DFT results

Task: estimate the PBEsol result for CaSr3Cl8 (I4/mmm, tetragonal).
Answer: low-frequency dielectric constant 9

Task: estimate the GLLB-SC result for Hf2PtS6 (P-3m1) (+2% uniaxial strain along [11-20]).
Answer: calculated electronic band gap 1.7 eV

Task: estimate the PBEsol result for Ti2HgZnO6 (R3, rhombohedral) (-1.2% uniaxial deformation along [0001]).
Answer: low-frequency dielectric constant 30

Q: What does r2SCAN give for Ni2Cu2Ti (I4/mmm, tetragonal)?
A: The density ρ is 8.055 g/cm3, the average nearest-neighbor distance is 2.478 angstrom, the a-axis length is 3.076 angstrom, the c-axis length is 12.74 angstrom and the mean distance d_avg of the 14 nearest atoms from the Ni site is 2.664 angstrom.

Q: What does optB88-vdW give for CuAg2PS4 (I-4, tetragonal)?
A: The hole conductivity effective mass (directional harmonic mean) is 0.883 mₑ.

Q: What does PBEsol give for Rb3GaP2O8 (C2/m) (remark: without LO-TO splitting)?
A: The top zone-centre optical mode is 1089 1/cm.

Q: What does PBEsol give for Cu2LiKBr4 (I222, orthorhombic) (+0.5% uniaxial deformation along [010])?
A: The calculated direct band gap is 2.750 eV.

Q: What does r²SCAN+D3(BJ)-ATM give for CaSrO2 (I4_1/amd, tetragonal) (+1.5% uniaxial deformation along [110])?
A: The average volume per atom is 15 Å^3/atom.

Q: What does MACE-MPA-0 (machine-learned potential) give for Ir3Cr (Pm-3m, cubic)?
A: The average volume per atom is 14 Å^3/atom.

Q: What does HSE06 give for InPt5 (P-62m, hexagonal) (under biaxial strain of -1.6% in the (0001) plane)?
A: The softest optical mode frequency at q = 0 (negative if unstable) is 40.76 1/cm.

Q: What does HISS give for Y2ZnIn (P4/mmm) (+2.4% uniaxial strain along [001], other dimensions held)?
A: The near-Fermi-level density of states (DOS, window half-width ≈ 0.2 eV) is 0.518 states/eV per atom, the ⟨vF⟩ is 4.994 10⁵ m/s, the strain-induced change in total energy is 4.458 meV atom⁻¹ and the longitudinal stress in uniaxial tension (+) or compression (−) is 2.270 GPa.

Task: estimate the MGGAC result for Zn2SnBe2S5 (Imm2, orthorhombic).
Answer: calculated electronic band gap 0.5 eV

Task: estimate the HSE06 result for Al2PSb (C2/m, monoclinic).
Answer: near-Fermi-level density of states (DOS, window half-width ≈ 0.2 eV) 0.300 states/eV per atom and ⟨vF⟩ 9.960 10⁵ m/s

Task: estimate the r2SCAN result for AgGaSe2O8 (C2/m) (-2% biaxial strain in the (001) plane) (remark: without LO-TO splitting).
Answer: top zone-centre optical mode 964 1/cm

Task: estimate the r²SCAN+rVV10 result for MoTiTe4 (P-6m2, hexagonal).
Answer: average volume per atom 27 Å^3/atom

Task: estimate the r2SCAN result for GaRb4Br5 (I4, tetragonal).
Answer: softest optical mode frequency at q = 0 (negative if unstable) 29.44 1/cm

Q: What does PET-OMat-S (machine-learned potential) give for CuPtNd2 (Amm2, orthorhombic) (remark: without LO-TO splitting)?
A: The top zone-centre optical mode is 142 1/cm.

Q: What does r²SCAN+D4+SOC give for K3CsFr2Cl6 (C2/m, monoclinic) (remark: doubtful)?
A: The hole conductivity effective mass (directional harmonic mean) is 1.736 mₑ.

Task: estimate the vdW-DF-C09 result for TiV2Ru (F-43m).
Answer: E_form -0.3 eV per atom

Task: estimate the AM05 result for BiBaO2I (I4mm, tetragonal).
Answer: average volume per atom 24 Å^3/atom
Experimentally, BiBaO2I (Cmcm) has a volume of 24.69 Å³/atom (diffraction).

Q: What does PET-OMAD-S (machine-learned potential) give for Zr2NbCN2 (I4mm, tetragonal)?
A: The E_form is -1.4 eV per atom.

Q: What does r2SCAN give for GaIn4P4As (I-4m2, tetragonal) (at a pressure of 2 GPa)?
A: The average volume per atom is 24 Å^3/atom.

Q: What does vdW-DF2 give for AlGa4AuSb6 (P3m1, trigonal)?
A: The calculated electronic band gap is 0.0 eV.

Q: What does r2SCAN give for InZr4AlC2 (P-6m2, hexagonal) (using the MgZr4InC2 cell parameters)?
A: The ρph(300 K) in the ab plane is 15.19 μΩ·cm, the phonon-limited electrical resistivity ρc at 300 K is 96.11 μΩ·cm, the electron-phonon interaction constant lambda is 0.241 and the mean free path of electrons at 300 K is 11.13 nm.

Task: estimate the r2SCAN result for Si (elemental silicon) (P2_1/m, monoclinic) (at a pressure of 8 GPa).
Answer: a-axis length 6.001 angstrom, cell length b 3.749 angstrom, c-axis length 8.840 angstrom, density ρ 2.435 g/cm3, average nearest-neighbor distance 2.282 angstrom and min. Si–1NN distance 2.239 angstrom
When Si (Fd-3m) is measured, the density is 2328 kg/m³ (300 K, n-type).

Q: What does rVV10 give for VHf2S3Te3 (P3m1, trigonal)?
A: The elastic stiffness constant C13 is 12.72 GPa, the elastic stiffness constant C33 is 43.20 GPa, the elastic stiffness constant C44 is 10.22 GPa, the largest local spin magnetic moment μ_spin is 1.384 μ_B and the Hill-averaged Poisson ratio is 0.265.

Task: estimate the r²SCAN+rVV10 result for CuNi2Ru (P-6m2, hexagonal).
Answer: E_form 0.1 eV per atom

Task: estimate the HSE06 result for ZnBa2 (I4/mcm, tetragonal).
Answer: B0 13 GPa

Task: estimate the r2SCAN result for Ag2HgSiSe4 (I-42m) (+6.75% shear strain between [110] and [001]) (remark: without LO-TO splitting).
Answer: top zone-centre optical mode 406 1/cm

Task: estimate the HSE06 result for HfTeH2 (R3m, rhombohedral).
Answer: a-axis length 3.577 angstrom, c-axis length 14.87 angstrom, density ρ 9.319 g/cm3 and average nearest-neighbor distance 2.244 angstrom

Task: estimate the LDA result for Sb4O7 (P-1, triclinic) (using the Bi4O7 cell parameters).
Answer: calculated electronic band gap 1.6 eV

Q: What does LDA give for AlKS2 (C2, monoclinic) (remark: doubtful: it includes the strain energy of another functional's geometry)?
A: The E_form is -1.3 eV per atom.